Simulation summary

According to AM05, Ag₂HgSiO₄ (I4̄2m) has an average volume per atom of 14 Å³/atom.
At the N12 level, K₂AgAuTe₂ (P6̄m2) shows an average volume per atom of 32 Å³/atom.
According to r2SCAN, PtNi4 (I4/m) (-4.5% uniaxial strain along [110]) has a unit cell dimension c of 3.683 Å, a density of 12.46 g/cm^3, a mean nearest-neighbour distance of 2.435 Å, a distance from platinum to the closest atom in its first coordination shell of 2.493 Å, a first-shell Pt bond distance (max.) of 2.587 Å and an average lateral strain of 1.699 %.
At the SevenNet-l3i5 (machine-learned potential) level, TiSi₃C₄ (Pmm2) (-0.5% biaxial strain parallel to (001)) shows an E_strain of 0.409 meV/atom and an average in-plane normal stress (+ tensile, − compressive) of -1.194 GPa.
According to MACE-MPA-0 (machine-learned potential), MgCd3Se3S (R3m) has a ΔHf of -0.8 eV per atom.
At the PBEsol on HSE06 bands+SOC level, LiYSe₂ (I4₁/amd) shows an isotropic average of the electron mobility at T = 300 K of 56.21 cm²/Vs, a basal-plane electron mobility at 300 K of 71.61 cm²/Vs, an electron mobility along the c axis at 300 K of 25.41 cm²/Vs, a μh (300 K, directional average) of 42.12 cm²/Vs, a basal-plane hole mobility at 300 K of 38.04 cm²/Vs and a 300 K hole mobility along the crystallographic c axis of 50.27 cm²/Vs.
According to PET-OMat-S (machine-learned potential), TaV₂Ru (F4̄3m) has a longitudinal sound speed in the polycrystalline material of 5.412 km/s, a speed of sound (shear waves, polycrystal) of 2.671 km/s and an elastic-constant Debye temperature TD of 365.1 K.
At the PET-OMat-S+D3(BJ) (machine-learned potential) level, boron nitride (F4̄3m) (-1% [111] uniaxial strain) shows an E_strain of 1.962 meV/atom and a uniaxial normal stress (compression negative) of -10.24 GPa.
According to PBEsol, MgSc₂N (R3̄m) has an electronic DOS in a window of about ±0.2 eV centered on the Fermi energy of 0.698 states/eV per atom, an average Fermi velocity of 2.631 10⁵ m/s, a polycrystalline shear modulus in the Voigt-Reuss-Hill approximation of 54.09 GPa, a Hill-averaged Young's modulus of 132.2 GPa, a C11 of 193.9 GPa and a C12 of 46.04 GPa.
According to AM05, CaPd₃B (P4mm) has a ΔHf of -0.5 eV per atom.
According to PBEsol, Pt₂NiAl₃ (R3m) (+1% equibiaxial strain in (112̄0), other strain components zero) (remark: without LO-TO splitting) has a highest phonon wavenumber at q = 0 (without LO–TO splitting) of 315 cm⁻¹.
At the HSE06+BSE level, Ra2YSbO6 (Fm-3m) shows a binding energy E_bind of the lowest momentum-direct exciton of 0.667 eV and a refractive index at 589 nm including excitonic effects of 2.057.
At the LDA level, Sc2Ag3 (I4/mmm) shows an electronic DOS in a window of about ±0.4 eV centered on the Fermi energy of 0.731 states/eV per atom.
At the r²SCAN+SOC level, In₃AlN₂As₂ (R3m) (remark: doubtful: it includes the strain energy of another functional's geometry) shows a ΔHf of -0.1 eV per atom.
According to HSE06, cubic antiperovskite Ca₃AuN (-1.2% [001] uniaxial strain) has a min. optical phonon freq. at Γ (imag. as negative) of 71.99 cm⁻¹.
At the PBEsol level, cubic PTO shows a min. optical phonon freq. at Γ (imag. as negative) of -152.4 cm⁻¹.
At the GFN1-xTB (tight binding) level, InAl₃P₃As (Amm2) shows an average volume per atom of 23 Å³/atom.
At the MGGAC level, ZnSnN2 (R-3m) shows a calculated bandgap of 1.5 eV.
According to PET-MAD-S 1.6 (machine-learned potential), Al₄N₃P (P4̄3m) (+2.25% biaxial strain parallel to (001)) has a κl,avg (300 K) of 77.34 W/(m K), an in-plane (⊥ c) lattice thermal conductivity at 300 K of 78.48 W/(m K), a c-axis component of the lattice thermal conductivity tensor at 300 K of 75.06 W/(m K) and an average κL at 300 K (isotopically pure) of 77.36 W/(m K).
According to r2SCAN, Cd₂GeSiAs₄ (I4̄) has a lattice parameter a of 5.950 Å, a unit cell dimension c of 11.12 Å, a density of 5.276 g/cm^3 and a mean nearest-neighbour distance of 2.446 Å.
According to rMS-RPBEl, CaCuO₂ (P4/mmm) has an average volume per atom of 12 Å³/atom.
In experiments on ZrAs (P63/mmc), the band gap is 0 eV (metallic, no gap). According to HSE12, TiP-type ZrAs (P63/mmc) has a calculated bandgap of 0.0 eV.
At the PBEsol level, HgGeSb₂ (R3̄m) shows an average volume per atom of 25 Å³/atom.
At the HSE06 level, CuAgZnGeS₄ (I4̄) shows a density of 4.476 g/cm^3, a mean nearest-neighbour distance of 2.305 Å, a lattice parameter a of 5.373 Å, a unit cell dimension c of 11.25 Å, a mean bond length at the Cu site for 4-fold coordination of 2.329 Å and a mean bond length at the Ag site for 4-fold coordination of 2.518 Å.
According to LAK, Cs₂KNb₃O₉ (P3m1) has a conduction-band effective mass of 1.66 m_0.
According to PBEsol, In₃Ga₄P₆As (R3m) (remark: without LO-TO splitting) has a highest phonon wavenumber at q = 0 (without LO–TO splitting) of 373 cm⁻¹.
When Ag2GeS3 (Cmc21) is measured, the volume is 22.06 Å³/atom (diffraction). At the LDA level, Ag₂GeS₃ (Cmc2₁) shows an average volume per atom of 21 Å³/atom.
According to r²SCAN+rVV10, W₂TiMoTe₈ (P6̄m2) has a lattice parameter a of 3.586 Å, a unit cell dimension c of 28.24 Å, a density of 8.090 g/cm^3, a mean nearest-neighbour distance of 2.735 Å, a distance from tellurium to the closest atom in its first coordination shell of 2.729 Å and a first-shell Te bond distance (max.) of 2.749 Å.
According to r2SCAN, AgMn₂GaSe₄ (I4̄2m) (remark: not the ground state) has a ΔHf of -0.7 eV per atom.
At the TASK level, 2H delafossite cuprous aluminate (-2% biaxial strain parallel to (112̄0)) shows a calculated bandgap of 2.9 eV.
At the r2SCAN level, Zr₂AgZn (P4/mmm) shows a min. optical phonon freq. at Γ (imag. as negative) of 100.6 cm⁻¹.
According to HISS, MgMn₂Au₃ (P4/mmm) (remark: not the ground state) has an average volume per atom of 17 Å³/atom.